According to DFT-PBEsol, the point defect Sc_Cd in zincblende cadmium selenide in F-43m, No. 216 (substitution level 1/16) has a computed largest energy gap near the Fermi level of 0.689 eV and a computed energy separation between the highest filled and lowest empty states of 0.000 eV. Measurements on undoped CdSe (zincblende, F-43m) find a band gap of 1.7 eV (300 K). At the SevenNet-0 (machine-learned potential) level, the neutral point defect Vac_B in YB₂C₂ in P4/mbm, No. 127 (40-atom supercell, elemental reference states) shows a formation enthalpy of 1.91 eV. At the DFT (r2SCAN) level, δ-Pd₂Al₃ shows a unit-cell parameter a of 4.211 Å and a length of lattice vector c of 5.176 Å. In experiments on it, a = 4.227, c = 5.167 Å. At the DFT-PBEsol level, the point defect Sc_Ta in trirutile-type nickel tantalate (substitution level 1/8) (remark: doubtful: the cell isn't fully relaxed) shows a net μ_spin per cell of 6 μB and a highest spin magnetic moment among all atomic sites of 1.499 μB.